DFT results

- Ga₃Al₃N₄As₂ (P3m1, no. 156): HSE06 D(E) averaged from about 0.4 eV below to about 0.4 eV above E_F 0.072 states/eV per atom
- BaAg₂GeS₄(001) (I222, no. 23), 8.0 Å thick film: HSE06 surface formation energy 0.27 J/m2
- RuGeSi (P4/nmm, no. 129): PBEsol D(E) averaged from about 0.2 eV below to about 0.2 eV above E_F 0.275 states/eV per atom, Voigt–Reuss–Hill shear modulus 84.03 GPa, Hill Young's modulus E_H 215.6 GPa, elastic stiffness c11 265.1 GPa, elastic stiffness c12 127.4 GPa, elastic stiffness c13 86.59 GPa
- LaY₅Sb₆ (C2/m, no. 12): r²SCAN ΔE_f -1.42 eV atom⁻¹
- Ba₂Au₄ZnGa₃ (C222, no. 21), silicon substitutional on gallium (SiGa) (4-fold site), 1 of 9 replaced: PBEsol substitutional energy 0.04 eV
- La₂Ir₃RhGe₄ (P4̄m2, no. 115), neutral antisite iridium on the germanium sublattice (IrGe) (site 3 of 3), pure-element reservoirs, 30-atom supercell: SevenNet-l3i5 (machine-learned potential) defect formation enthalpy ΔH_f 2.47 eV
- Na₂MgSnSe₄(100) (I4̄, no. 82), 13.8 Å thick film: HSE06 calculated minimum direct band gap 2.606 eV
- MnSnS₄ (P2/m, no. 10), 2D sheet, 2L: r2SCAN+rVV10 largest single-site spin moment (m_max) 3.279 μ_B
- BaMg₄In₈ (C2/m, no. 12), neutral nitrogen interstitial (Nᵢ), pure-element reservoirs, 26-atom supercell: GAM (remark: doubtful: it includes the strain energy of another functional's geometry) defect formation enthalpy ΔH_f 1.74 eV
- NbNiSi2 (P4/nmm), (100) surface, 3.5 Å film: HISS (remark: doubtful) D(E) averaged from about 0.2 eV below to about 0.2 eV above E_F 0.255 states/eV per atom
- NiAs-type TiS, bismuth substitutional on titanium (BiTi), 1 of 18 replaced: r2SCAN+SOC substitutional energy 6.10 eV
- Pd3AgHg3 (C2/m): PET-MAD-S 1.6 (machine-learned potential) ΔE_f -0.17 eV atom⁻¹
- MgPd₅Zn₂ (I4/mmm, no. 139): r²SCAN D(E) averaged from about 0.2 eV below to about 0.2 eV above E_F 0.205 states/eV per atom
- Mg2CdS2Se (Cmc21), (100) surface, 12.3 Å film: optB86b-vdW ionization energy 6.25 eV
- pyrochlore La₂Ir₂O₇, sulfur substitutional on oxygen (SO) (next to 4 La), 1 of 28 replaced: HSE06 (remark: doubtful: the cell isn't fully relaxed) D(E) averaged from about 0.4 eV below to about 0.4 eV above E_F 0.203 states/eV per atom
- NiCu₂Al(100) (I4̄m2, no. 119), 7.2 Å thick film: MS-PBEl calculated band gap 0.00 eV
- RuCo2AlC (P4/mmm), neutral Co-on-Ru antisite, 30-atom cell: PBEsol+DMFT largest paramagnetic-state d-shell local moment at long times 0.308 μ_B, largest unscreened (instantaneous) d-shell local moment 1.486 μ_B
- YPd3S4 (Pm-3n): HSE06 D(E) averaged from about 0.4 eV below to about 0.4 eV above E_F 0.245 states/eV per atom
- AgH₃NBr(010) (P2₁/m, no. 11), 8.9 Å thick film: HISS (remark: doubtful: it includes the strain energy of another functional's geometry) surface formation energy 0.07 J/m2
- Sn₃Ge₃Si₂ (R3m, no. 160), neutral tin vacancy (VSn) (next to 1 Ge and 3 Sn), 32-atom supercell: LDA D(E) averaged from about 0.4 eV below to about 0.4 eV above E_F 0.247 states/eV per atom
- 3R-AgInO₂, selenium substitutional on silver (SeAg), 1 of 16 replaced: r2SCAN+D3(BJ) substitutional energy 0.81 eV
- pyrite-type SnO₂ (Pa3̄, no. 205), molybdenum substitutional on tin (MoSn), 25% Mo-doped: r2SCAN+SOC total magnetic moment per cell 1.996 μ_B, largest single-site spin moment (m_max) 1.707 μ_B, maximum on-site orbital magnetic moment (absolute value) 0.147 μ_B
- BaTiBi₃(101̄0) (P6₃/mmc, no. 194), 6.5 Å thick film: BEEF-vdW (remark: doubtful: it includes the strain energy of another functional's geometry) surface formation energy 0.28 J/m2
- ZrPd₂Cu(100) (Pmmn, no. 59), 6.8 Å thick film: r²SCAN average nearest-neighbor distance 2.707 Å, slab thickness d between the centres of the outermost atoms 4.515 Å, smallest interatomic separation 2.684 Å
- PbSnS₂(100) (Pmmn, no. 59), 6.2 Å thick film: HSE06 (remark: doubtful: it includes the strain energy of another functional's geometry) surface formation energy 0.49 J/m2
- ZrSiO₄ (I4₁/amd, no. 141), silver substitutional on silicon (AgSi), 1 of 6 replaced: TM total magnetic moment per cell 1 μ_B, largest single-site spin moment (m_max) 0.283 μ_B
- GaB₄As₅(100) (Imm2, no. 44), 5.2 Å thick film: r²SCAN (remark: doubtful) E_vac − E_F 5.51 eV
- Ca3Pt2Rh2Ge4 (Immm), neutral Pt vacancy, 33-atom cell: MVS D(E) averaged from about 0.4 eV below to about 0.4 eV above E_F 0.374 states/eV per atom
- TiPd₂Zn₃ (P4mm, no. 99): HSE06 D(E) averaged from about 0.2 eV below to about 0.2 eV above E_F 0.336 states/eV per atom, spin polarization ratio near the Fermi energy 5.26 %, largest single-site spin moment (m_max) 0.637 μ_B
- NiAs-type IrSb, copper substitutional on iridium (CuIr), 1 of 24 replaced: HSE06 substitutional energy 0.30 eV
- Ba2Sr6Au (Fm-3m), neutral Ba interstitial, 36-atom cell, from the pure elements: PBEsol defect formation enthalpy ΔH_f 1.55 eV
- KCdCO₃F (P6̄c2, no. 188), neutral cadmium vacancy (VCd), 42-atom supercell: optB88-vdW calculated largest energy gap near the Fermi level 3.084 eV, calculated highest occupied to lowest unoccupied eigenvalue gap 0.000 eV; vs lab value: undoped KCdCO3F (P-6m2): optical gap = 5.46 eV (powder, UV-vis diffuse reflectance)